Calculated properties

[PBE+D3(BJ)] ordered ZrS₀.₅Se₁.₅ (P3m1, trigonal): bulk modulus = 38 GPa
[SevenNet-0 (machine-learned potential)] ordered In₀.₂Sc₀.₈N (R3m, rhombohedral): bulk modulus = 141 GPa
[SevenNet-l3i5 (machine-learned potential)] Cd4Ga2O7 (P63/mmc): bulk modulus = 122 GPa
[EAM (force field)] CoNi₂Pt (P2/m, monoclinic): bulk modulus = 201 GPa
[MACE-MPA-0 (machine-learned potential)] fcc magnesium: bulk modulus = 35 GPa [experiment: Mg (hcp, P63/mmc): bulk modulus = 35.4 GPa (polycrystal)]
[MACE-MPA-0 (machine-learned potential)] As₃GaIn₂ (P3m1, trigonal): bulk modulus = 53 GPa
[PET-OMat-S (machine-learned potential)] AgCl₂Na (R-3m, rhombohedral): bulk modulus = 32 GPa
[revTPSS] palladium (Pd): bulk modulus = 207 GPa [experiment: bulk modulus = 193.06 GPa (cubic, 298 K)]
[PET-OMAD-S (machine-learned potential)] LuH2Cl (P6/mmm): bulk modulus = 66 GPa
[DFT-PBE] CaHf₂O₆Sr (P4/mmm, tetragonal), P = 3 GPa: bulk modulus = 178 GPa
[SevenNet-0 (machine-learned potential)] silica (SiO₂) (P4₂/mnm, tetragonal), cell parameters taken from GeO₂: bulk modulus = 87 GPa [experiment: unstrained SiO2 (rutile type, P42/mnm): bulk modulus = 306 GPa (single crystal, Brillouin scattering)]
[PET-OMat-S (machine-learned potential)] Al₃InN₆Sc₂ (C2/m, monoclinic): bulk modulus = 136 GPa
[PET-MAD-S 1.6 (machine-learned potential)] GeHf₅N₈ (Pm, monoclinic): bulk modulus = 116 GPa
[vdW-DF] MoN₂Zr (P4/mmm, tetragonal): bulk modulus = 251 GPa
[MACE-MPA-0 (machine-learned potential)] GeIn₂O₇Si (Cm, monoclinic): bulk modulus = 129 GPa
[DFT (LDA)] Rh (Fm-3m): bulk modulus = 319 GPa [experiment: bulk modulus = 275 GPa (fcc)]
[MACE-MPA-0 (machine-learned potential)] Co₃GePdSi (Pmma, orthorhombic): bulk modulus = 189 GPa
[DFT (r2SCAN)] aluminum nitride (AlN): bulk modulus = 212 GPa [experiment: bulk modulus = 209 GPa (wurtzite, ultrasonics)]
[SevenNet-l3i5+D3(BJ) (machine-learned potential)] ordered Mg₀.₅Cd₀.₅Se (I-42d, tetragonal): bulk modulus = 48 GPa
[PET-OMAD-S (machine-learned potential)] Se₃Sn₂Zn (P-3m1, trigonal): bulk modulus = 58 GPa
[DFT (r2SCAN)] MgZn2O3 (P63mc), on the lattice of CdZn2O3: bulk modulus = 86 GPa
[DFT-PBEsol] BaNb₂O₆Sr (Fm-3m, cubic): bulk modulus = 189 GPa
[MACE-MPA-0 (machine-learned potential)] Bi₃LaO₈ (Cm, monoclinic): bulk modulus = 80 GPa
[SevenNet-0 (machine-learned potential)] ordered Sn₀.₁Ge₀.₈Si₀.₁ (Cm, monoclinic): bulk modulus = 46 GPa